Computed values

At the DFT (PBEsol) level, TiMoN [I41md, no. 109] shows an atomic volume of 11.8 Å^3/atom.
According to DFT (PBE), CsPt2Se3 [R-3m, no. 166] (+1% biaxial strain in the (0001) plane) has an atomic volume of 30.2 Å^3/atom.
At the PET-OMat-S (machine-learned potential) level, CuAl4 [I4/mmm, no. 139] shows an atomic volume of 15.2 Å^3/atom.
According to DFT (PBE), Ni3SnPbS2 [R-3m] has an atomic volume of 17.6 Å^3/atom.
At the SevenNet-l3i5+D3(BJ) (machine-learned potential) level, In2NP [Pmc21] (+1% uniaxial strain along [100]) shows an atomic volume of 20.0 Å^3/atom.
At the DFT (PBE) level, Ti8CN7 [Cmmm, no. 65] (+1% biaxial strain in the (001) plane) shows an atomic volume of 9.8 Å^3/atom.
At the DFT (PBE) level, MgZnCl4 [Cmmm] shows an atomic volume of 22.3 Å^3/atom.
At the r2SCAN meta-GGA level, AlBP2 [R3m, no. 160] shows an atomic volume of 16.0 Å^3/atom.
At the PET-OMAD-S (machine-learned potential) level, cubic K2SnCl6 [Fm-3m, no. 225] shows an atomic volume of 27.4 Å^3/atom. In the lab, K2SnCl6 (Fm-3m) shows a volume of 27.64 Å³/atom (diffraction).
According to PBE+U, SrCrB3O7 [Cmme, no. 67] has an atomic volume of 9.4 Å^3/atom.
At the PET-MAD-S 1.6 (machine-learned potential) level, ordered Na0.75Li0.25NbO3 [C2, no. 5] (-0.75% biaxial strain in the (001) plane) shows an atomic volume of 13.2 Å^3/atom.
According to r2SCAN meta-GGA, TiSi2C3 [P3m1] has an atomic volume of 11.2 Å^3/atom.
According to optB88-vdW, GaAlSe3 [Imma] has an atomic volume of 22.7 Å^3/atom.
According to MACE-MPA-0 (machine-learned potential), InTe [I4/mcm] has an atomic volume of 33.9 Å^3/atom. Experiment gives InTe (Fm-3m) a volume of 29.22 Å³/atom (diffraction).
At the DFT (PBEsol) level, Co4HfZrSi4 [C2/m] (-0.8% biaxial strain in the (001) plane) shows an atomic volume of 13.0 Å^3/atom.
According to PET-OMat-S+D3(BJ) (machine-learned potential), MoSSe [P3m1, no. 156] has an atomic volume of 18.5 Å^3/atom.